Simulation summary

When barium silicide (I4_1/amd) is calculated with PBEsol, the N(E) within ~0.2 eV of E_F is 0.308 states/eV per atom, the orientationally averaged ρλ figure of merit is 29.53 10⁻¹⁶ Ω m², the (ρλ)_ab is 25.99 10⁻¹⁶ Ω m² and the product of resistivity and electron mean free path along the c direction is 40.59 10⁻¹⁶ Ω m².
When SnPt2S4Se2 (P3m1) is calculated with optB88-vdW, the effective mass of electrons is 0.51 m₀.
When TaIrSi (F-43m) ((001) plane strained biaxially by -1.5%) is calculated with PBEsol, the strain energy E_s is 7.010 meV per atom and the average in-plane stress (σ_xx + σ_yy)/2 (tensile > 0) is -4.337 GPa.
When BaCaZnP2 (Cmc2_1) is calculated with PET-OMat-S (machine-learned potential), the arithmetic mean of the Voigt and Reuss shear moduli is 31.06 GPa, the polycrystalline Young's modulus (Hill) is 76.51 GPa, the Poisson's ratio (Hill) is 0.232, the v_L (polycrystal) is 4.717 km s⁻¹, the transverse wave speed c_T in a polycrystalline solid is 2.787 km s⁻¹ and the elastic-constant Debye temperature T_D is 313.1 K.
We ran r2SCAN on AcZn2VN4 (I-42m) (ε_[001] = -2%, uniaxial) and found that its strain energy E_s is 1.465 meV per atom and its uniaxial stress (tension positive) is -1.833 GPa.
When CsScS2 (P6_3/mmc) (ε_[1-100] = -4.5%, uniaxial) is calculated with HISS, the lowest optical phonon frequency at Γ (imaginary shown as negative) is 48.64 1/cm.
We ran PET-OMAD-S (machine-learned potential) on MgZnSn2As4 (I-4) and found that its transverse wave speed c_T in a polycrystalline solid is 2.204 km s⁻¹ and its elastic-constant Debye temperature T_D is 246.7 K.
We ran optB88-vdW on Sn7Ge6Pb2Si (Pm) (remark: doubtful: it includes the strain energy of another functional's geometry) and found that its ΔH_f is 0.12 eV atom⁻¹.
When NbMo (Pm-3m) is calculated with PET-OMAD-S (machine-learned potential), the arithmetic mean of the Voigt and Reuss shear moduli is 56.79 GPa, the polycrystalline Young's modulus (Hill) is 155.7 GPa, the C11 is 320.1 GPa, the C12 is 141.9 GPa, the C44 is 41.65 GPa and the Poisson's ratio (Hill) is 0.371.
When 2H-tantalum(IV) selenide (ε_[1-100] = -1.6%, uniaxial) is calculated with r²SCAN+D3(BJ), the average lateral strain is 0.357 %.
We ran HSE06 on Na2In2TeSe3 (C2) and found that its lowest optical phonon frequency at Γ (imaginary shown as negative) is 47.30 1/cm.
When Al4PAsSb2 (Amm2) is calculated with PET-OMAD-S (machine-learned potential), the cell volume per atom is 25.1 Å³ per atom.
When ordered Sc0.25Al0.75N (R3m) is calculated with AM05, the calculated bandgap energy is 2.95 eV.
We ran PBEsol on MgCaAuAg (F-43m) and found that its C44 is 17.82 GPa, its ħω_p (directional average) is 6.558 eV, its orientationally averaged ρλ figure of merit is 10.32 10⁻¹⁶ Ω m², its Poisson's ratio (Hill) is 0.381, its v_L (polycrystal) is 3.342 km s⁻¹ and its transverse wave speed c_T in a polycrystalline solid is 1.466 km s⁻¹.
When RbKO (P4_2/mmc) is calculated with GW (G0W0@HSE06), the calculated lowest direct bandgap is 3.402 eV.
We ran r²SCAN+rVV10 on LaNiGe (P4/nmm) and found that its cell volume per atom is 20.6 Å³ per atom.
We ran MS-PBEl on HfPdAgAl (F-43m) and found that its ΔH_f is -0.56 eV atom⁻¹.
We ran DD-r²SCANH on AgMgCuSe2 (P2/c) and found that its calculated bandgap energy is 2.54 eV.
We ran HSE06+D3(BJ) on GaSeH (P1) and found that its cell volume per atom is 20.3 Å³ per atom.
We ran LDA on Ga2PBi (P3m1) and found that its N(E) within ~0.2 eV of E_F is 0.161 states/eV per atom and its mean Fermi velocity ⟨v_F⟩ is 3.495 10⁵ m/s.
When Sn3TaC (Pm-3m) is calculated with r²SCAN+D3(BJ)+SOC, the cell volume per atom is 19.4 Å³ per atom.
We ran LDA on indium(II) sulfide (R-3m) (remark: doubtful: it includes the strain energy of another functional's geometry) and found that its energy difference ΔE with respect to the Pnnm phase is 20.31 meV per atom.
When Ca2CuO2F2 (I4/mmm) is calculated with HSE06, the cell volume per atom is 12.8 Å³ per atom.
We ran PET-OMAD-S (machine-learned potential) on AgHfZn4 (P6/mmm) and found that its lowest optical phonon frequency at Γ (imaginary shown as negative) is 67.28 1/cm.
We ran MEAM (force field) on L12 Fe3Pt (Pm-3m) ((111) plane strained biaxially by +1.5%) and found that its cell volume per atom is 12.8 Å³ per atom. Experimentally, unstrained Fe3Pt (Pm-3m) has a volume of 12.97 Å³/atom (diffraction).
When TaTi3C2N2 (P-6m2) is calculated with HSE06, the calculated bandgap energy is 0.00 eV.
When LaHBrI (R3m) (at 1.5 GPa) is calculated with SevenNet-l3i5+D3(BJ) (machine-learned potential) (remark: without LO-TO splitting), the highest phonon wavenumber at q = 0 (without LO–TO splitting) is 1063 1/cm.
We ran r2SCAN on KC2N2Br (C2/m) and found that its ΔH_f is 0.00 eV atom⁻¹.
When RuCo5 (Cmmm) is calculated with PBEsol (remark: without LO-TO splitting), the highest phonon wavenumber at q = 0 (without LO–TO splitting) is 262 1/cm.
When rutile ruthenia is calculated with AM05, the N(E) within ~0.2 eV of E_F is 0.588 states/eV per atom.
When GaAl4P2N3 (C2) is calculated with r2SCAN, the cell volume per atom is 13.8 Å³ per atom.
When Eu3Bi2 (P-3m1) is calculated with PBEsol, the N(E) within ~0.2 eV of E_F is 3.196 states/eV per atom, the spin polarization near the Fermi level is 99.74 %, the arithmetic mean of the Voigt and Reuss shear moduli is 14.73 GPa, the polycrystalline Young's modulus (Hill) is 38.52 GPa, the C11 is 56.28 GPa and the C12 is 30.27 GPa.